First-principles data

compound  symmetry  case  theory  remark  result  lab value
MgBi4O8  P-1  -  PBEsol  doubtful  calculated widest band gap in the vicinity of the Fermi level 0.754 eV  -
RhPO5  C2/c  neutral P interstitial, 28-atom cell, from the pure elements  r2SCAN  -  defect formation energy -4.52 eV  -
Hf2TiSnS6Se2  Cm  -  PET-MAD-S 1.6 (machine-learned potential)  doubtful: it includes the strain energy of another functional's geometry  heat of formation -1.33 eV/atom  -
LiCa4B3N6  Im-3m  Sb substituting for Ca, 25% Sb  rMGGAC  -  calculated widest band gap in the vicinity of the Fermi level 2.350 eV; calculated energy gap between occupied and unoccupied states 0.000 eV  -
Te  Pm-3m  (001) surface, slab thickness = 6.5 Å  PBEsol  -  E_vac − E_F 4.74 eV  Te (P3121): work function 4.7 eV (polycrystal, preferred literature value)
BaZrAs2O8  C2/m  Sn_{As} defect, 1 of 8 replaced  HSE06  -  lattice parameter a 8.962 Å; b 5.649 Å; cell length c 7.875 Å; average of the 4 shortest interatomic distances from the doping site 1.937 Å; relative change in volume per atom 1.952 %  -
ZrTiMn4  P-3m1  -  HSE06  -  DOS within ~0.4 eV of E_F 0.808 states/eV per atom  -
SnC2N4  Pn-3m  -  B3PW91  -  median energy of optical excitations 9.171 eV  -
AcScO3  Imma  -  r2SCANh  -  calculated widest band gap in the vicinity of the Fermi level 5.547 eV; calculated energy gap between occupied and unoccupied states 5.547 eV  -
LaYInGa  -  slab model of the (110) surface, roughly 8 Å in thickness, outermost In sites occupied by Sn  rev-vdW-DF2  -  E_vac − E_F 3.75 eV  -
Ca3MgAg2  P4/mmm  neutral V_{Ca} defect (8-fold site), supercell size: 24 atoms  r2SCAN  -  mean outward NN displacement Δr around the defect -0.040 Å; maximum host-atom displacement 2.505 Å  -
Ti2SbTe2  R-3m  2D form, 1-layer  r2SCAN+D3(BJ)  -  DOS within ~0.2 eV of E_F 0.590 states/eV per atom  -
Nb3W2Mo4  P-3m1  (10-10) surface, slab thickness = 11.7 Å  PBEsol  -  surface energy per unit area 3.36 J m-2  -
NaRhS2  P-3m1  (11-20) surface, slab thickness = 10.8 Å  r2SCAN+rVV10  -  conduction band minimum below the vacuum level 4.32 eV  -
Sc3Ga  Pm-3m  (111) surface, slab thickness = 10.0 Å  r2SCAN+SOC  -  DOS within ~0.2 eV of E_F 1.446 states/eV per atom  -
Hf2ZrTiN4  R-3m  (11-20) surface, slab thickness = 7.9 Å  optPBE-vdW  -  DOS within ~0.2 eV of E_F 0.545 states/eV per atom  -
BaCa2Zn2Ga2  R-3m  (11-20) surface, slab thickness = 9.1 Å  HSE06  -  calculated band gap 0.00 eV  -
MgSc2Br6  C2/m  2D form, 2-layer-thick film  r2SCAN  -  E_vac − E_F 3.64 eV  -
L12 MnPd3  Pm-3m  (111) surface, 4.4 Å film  PBEsol  -  net magnetization 1.20 μ_B/atom  -
CaBiO3  R-3  -  HSE06  -  calculated band gap 1.81 eV  -
Nb4Ag3AuIn4  Imm2  -  PET-OMat-S (machine-learned potential)  -  aggregate shear-wave velocity V_S 2.021 km/s; θ_D^el 251.7 K  -
SrY2Al9  R-3m  -  r2SCAN  -  lattice parameter a 5.653 Å; cell length c 26.31 Å  -
AcGaF6  R-3m  -  HSE06  -  average volume per atom 12.9 Å^3/atom  -
AuZn2Ga  -  slab model of the (110) surface, roughly 7 Å in thickness, outermost Au sites occupied by Ag  r2SCAN  -  DOS within ~0.2 eV of E_F 0.286 states/eV per atom  -
Ca5As4P4  C2/m  -  HISS  -  calculated band gap 2.02 eV  -
Ta2Te3  P2_1/m  2D form, 1-layer  r2SCAN+D3(BJ)  -  E_vac − E_F 4.44 eV  -
Ga7N2P2As3  P1  neutral N_{P} defect (site 1 of 2), 28-atom supercell, referenced to the pure elements  r2SCAN+SOC  doubtful: it includes the strain energy of another functional's geometry  defect formation energy 0.74 eV  -
Nb2WTiO8  Cmmm  -  PET-MAD-S 1.6 (machine-learned potential)  -  average volume per atom 11.3 Å^3/atom  -
Re2WNi12  I4/m  -  r2SCAN+rVV10  -  calculated band gap 0.00 eV  -
chalcopyrite MgSiP2  -  Ni_{Si} defect, 1 of 16 replaced  r2SCAN  -  calculated widest band gap in the vicinity of the Fermi level 0.684 eV; calculated energy gap between occupied and unoccupied states 0.104 eV  undoped MgSiP2 (chalcopyrite, I-42d): band gap 2.34 eV (UV-vis-NIR transmittance)
Zn6S2TeSe3  P1  -  r2SCAN  -  directionally averaged hole effective mass (harmonic mean) 0.358 m_e; Zn3SSe2–Zn3STe2 mixing energy (Cc endmembers as reference) 8.883 meV atom⁻¹  -
PtSe  P4_2/m  neutral Pt_{i} defect, Pt-rich case, periodic cell with 32 atoms  r2SCAN  -  defect formation energy 3.15 eV  -